Calculated properties

1. RhMn3Te8 in R-3m, sheet, 1 layer: r2SCAN meta-GGA magnetic moment 0.72 μB/atom
2. Ba2Ag, (100) film, about 12 Å thick: HSE06 hybrid DFT electron work function 2.63 eV
3. Hf2TiS4Se2 in C2/m, monoclinic, isolated sheet, 1-layer-thick film: SevenNet-0+D3(BJ) (machine-learned potential) E_f -1.40 eV atom⁻¹
4. CoPdNi4 in P4mm, tetragonal: HSE06 hybrid DFT (remark: doubtful: the cell isn't fully relaxed) magnetic moment 1.00 μB/atom
5. montroydite (mercuric oxide) in Pnma, orthorhombic: r2SCAN+D3(BJ) (remark: doubtful) cell length a 6.640 angstrom; vs experimental value: a = 6.612, b = 5.52, c = 3.521 Å (on the paper's own axes)
6. Cr2AuSe4 in Fd-3m, cubic, P substituting for Se (PSe), P doping level: 12.5%: DFT (PBEsol) cell length a 10.39 angstrom, avg. dopant–NN distance (4 neighbors) 2.349 angstrom, per-atom volume change ΔV/V0 -2.424 %
7. HfPtCuIn(1 1 0) surface in F-43m, cubic, 6.8 Å slab: HSEsol+SOC computed energy band gap 0.00 eV
8. BaBiSbB2O7 in R3, rhombohedral: vdW-DF3-opt1 hole effective mass mh* harmonically averaged over directions 1.258 m₀